Formula	Symmetry	System	Theory	Volume [Å³/atom]	experiment
HfAuAgZn	F-43m, No. 216	-	PBEsol	17.0	-
TiNb6In	Pm-3	-	SevenNet-0 (machine-learned potential)	18.8	-
Ti4ZrRh	P4/mmm, No. 123	-	r2SCAN	17.3	-
BaSr2CaSe4	Cmmm, No. 65	-	SCAN+rVV10	30.7	-
rutile germanium dioxide	-	-	LAK	9.5	volume 9.22 Å³/atom (diffraction)
In2GaAlAs3P	Cm, No. 8	-	r2SCAN+SOC	24.8	-
Mn3CoB2	Fmm2, No. 42	-	r2SCAN	9.2	-
BeCdSeTe	Pmm2, No. 25	under biaxial strain of +0.5% in the (100) plane	r2SCAN+D3(BJ)	25.2	-
Cd2YSnN	P4/mmm, No. 123	-	PET-OMat-S (machine-learned potential)	21.1	-
RbLiTa2O6	Pmm2, No. 25	-	PBEsol	12.8	-
B4PAs2Sb	Pmm2, No. 25	under biaxial strain of +0.5% in the (100) plane	PET-OMat-S (machine-learned potential)	14.5	-
RbK2TlBr4	P2/m, No. 10	under biaxial strain of +3.6% in the (001) plane	r2SCAN	38.6	-